According to DFT (PBEsol), stephanite (Ag5SbS4) has a volume of 20.0 Å³/atom. In experiments on Ag5SbS4 (Cmc21), the volume is 20.87 Å³/atom (diffraction).
According to DFT (r2SCAN), TiSi2GeO8 [P-1] has a volume of 8.8 Å³/atom.
According to DFT (r2SCAN), the rubidium magnesium nickel fluoride RbMg3NiF9 [#188] has a net moment of 0.14 μB/atom.
According to DFT (PBEsol), the cadmium mercury sulfide Cd7HgS8 [#8] has a volume of 24.9 Å³/atom.
At the LAK level, Ta2CP [#194] shows a theoretical band gap of 0.00 eV.
According to PET-OMAD-S (machine-learned potential), In3GaN3As [#38] has an energy of formation of -0.02 eV/atom.
At the DFT (PBEsol) level, MgZnSe2 [R3m] shows a mean electron mass of 0.13 m_e.
At the PBE+D3(BJ) level, TiSnSSe3 [#156] shows a theoretical band gap of 0.00 eV.
At the DFT (r2SCAN) level, the indium scandium aluminum nitride InScAl2N4 [#156] shows a theoretical smallest direct gap of 2.101 eV.
At the PET-OMat-S (machine-learned potential) level, the indium gallium aluminum antimonide In2GaAlSb4 [#160] (+2% (0001) biaxial strain) shows a volume of 34.3 Å³/atom.
According to CHGNet 0.3.0 (machine-learned potential), Zn2SeS [#115] (remark: without LO-TO splitting) has a top optical phonon of 250 cm-1.
At the PET-OMat-S (machine-learned potential) level, intermetallic MnPt4Ni3 [#99] (remark: without LO-TO splitting) shows a top optical phonon of 231 cm-1.
At the SevenNet-l3i5 (machine-learned potential) level, the scandium gallium aluminum oxide Sc2GaAlO6 [#146] shows an elastic constant C44 of 77.86 GPa, a Poisson's ratio (Hill average) of 0.303, a longitudinal speed of sound in a polycrystal of 8.281 km/s, a transverse speed of sound in a polycrystal of 4.399 km/s and an elastic Debye temperature of 664.9 K.
According to DFT (r2SCAN), the titanium vanadium nitride TiVN2 [#25] (+1% (010) biaxial strain) has a density of states within about 0.2 eV of the Fermi level of 0.767 states/eV per atom, a mean Fermi velocity of 2.122 10⁵ m/s, an energy relative to the unstrained cell of 3.815 meV/atom and a mean in-plane stress, positive in tension of 7.021 GPa.
At the PBE+rVV10L level, α-zinc thioaluminate shows a mean electron mass of 0.43 m_e.
According to LDA (VWN), Mo2Re [Fmmm] (-2% biaxial strain in the (001) plane) has a density of states within about 0.2 eV of the Fermi level of 0.869 states/eV per atom and a mean Fermi velocity of 6.671 10⁵ m/s.